First-principles data

DFT-r2SCAN predicts that FeZn3O4 (space group Amm2) (spins parallel) has a volume of 12 Å^3/atom.
SOGGA11 gives Sc4NiIn3 (space group P4/mmm) (spins alternating (110) planes) a volume of 22 Å^3/atom.
DFT-PBEsol predicts that CdHg3S4 (space group Amm2) has a volume of 25 Å^3/atom.
MACE-MPA-0 (machine-learned potential) gives KRb2Ag3O6 (space group C2/m) (C2/m order with 67% unlike pairs) a volume of 18 Å^3/atom.
DFT-r2SCAN gives SrSnZr2O6 (space group R3) (at 8 GPa) a volume of 14 Å^3/atom.
DFT-PBEsol gives MnAu3Al (space group P2_1/m) a volume of 16 Å^3/atom.
PET-OMat-S (machine-learned potential) predicts that AgSbSe (space group Pnma) (-0.8% uniaxial strain along [001]) has a volume of 30 Å^3/atom.
HSE06+D3(BJ) gives W2N3 (space group P6_3/mmc) a volume of 11 Å^3/atom.
DFT (LDA) predicts that WRu2Zn (space group P4/mmm) has a volume of 14 Å^3/atom.
HSE06+D3 predicts that SiBr4 (space group I-43m) (at 2 GPa) has a volume of 33 Å^3/atom. As measured, SiBr4 (P21/c) at ambient pressure has a volume of 33.91 Å³/atom (147 K, diffraction).
PET-MAD-S 1.6 (machine-learned potential) gives AgAu4PdSn2 (space group Pmm2) a volume of 19 Å^3/atom.
DFT-HSE06 gives FeS (space group P6_3/mmc) (remark: doubtful: a missing or small moment may come from starting with too little spin, or none) a volume of 13 Å^3/atom. Experiment gives FeS (P-62c) a volume of 15.10 Å³/atom (diffraction).
rVV10 predicts that C20H16Br2 (space group P-1) (+1.6% biaxial strain in the (001) plane) has a volume of 10 Å^3/atom. Experimentally, unstrained C20H16Br2 (P-1) has a volume of 10.60 Å³/atom (133 K, diffraction).
DFT-PBEsol predicts that Nb3MoRu2 (space group P4/mmm) (-1.5% uniaxial strain along [001]) has a volume of 16 Å^3/atom.
MACE-MPA-0 (machine-learned potential) predicts that Be3Zn4S5Se2 (space group R3m) has a volume of 19 Å^3/atom.
DFT-r2SCAN predicts that Sr2WO4 (space group I4/mmm) (+1% biaxial strain in the (100) plane) has a volume of 14 Å^3/atom.
DFT-r2SCAN predicts that β-Sn (space group I4_1/amd) (+2.4% uniaxial strain along [001]) has a volume of 28 Å^3/atom. Experimentally, unstrained Sn (I41/amd) has a volume of 27.06 Å³/atom (298 K, diffraction).
SevenNet-l3i5 (machine-learned potential) predicts that Ga5N3O3 (space group Pmm2) has a volume of 13 Å^3/atom.
HSE06+D3 predicts that AgNCO (space group P2_1/m) has a volume of 16 Å^3/atom. In the lab, AgNCO (P21/m) shows a volume of 14.89 Å³/atom (diffraction).
DFT-HSE06 predicts that Ag3AuZn2O8 (space group P-1) has a volume of 12 Å^3/atom.
TPSS predicts that L10 AuCu (space group P4/mmm) (-0.8% uniaxial strain along [110]) has a volume of 14 Å^3/atom. Measurements on unstrained AuCu (P4/mmm) find a volume of 14.39 Å³/atom (diffraction).
PET-OMat-S (machine-learned potential) predicts that Cr4FeCoAl6 (space group Amm2) (remark: not the ground state) has a volume of 13 Å^3/atom.
PET-OMat-S (machine-learned potential) gives Sc2N (space group P63mc) a volume of 16 Å^3/atom.
DFT-r2SCAN predicts that SmScP2 (space group R-3m) has a volume of 22 Å^3/atom.
DFT-PBEsol predicts that Au4NiGa (space group Cmmm) has a volume of 15 Å^3/atom.
DFT-HSE06 predicts that CuNi5Al2 (space group I4/mmm) has a volume of 11 Å^3/atom.
DFT-r2SCAN gives CaTiP2O8 (space group C2/m) a volume of 12 Å^3/atom.
DFT-PBEsol predicts that Li3La3Pd2PtSi3 (space group Imm2) has a volume of 18 Å^3/atom.
optPBE-vdW predicts that Ti3Ru3C4 (space group P3m1) has a volume of 13 Å^3/atom.
LAK gives CuInSn (space group F-43m) a volume of 23 Å^3/atom.
DFT-PBEsol predicts that Zr3Co3Zn2Hg (space group Amm2) (Amm2 order with 50% unlike pairs) has a volume of 15 Å^3/atom.
SevenNet-l3i5 (machine-learned potential) gives ZnSe2 (space group Fm-3m) a volume of 21 Å^3/atom.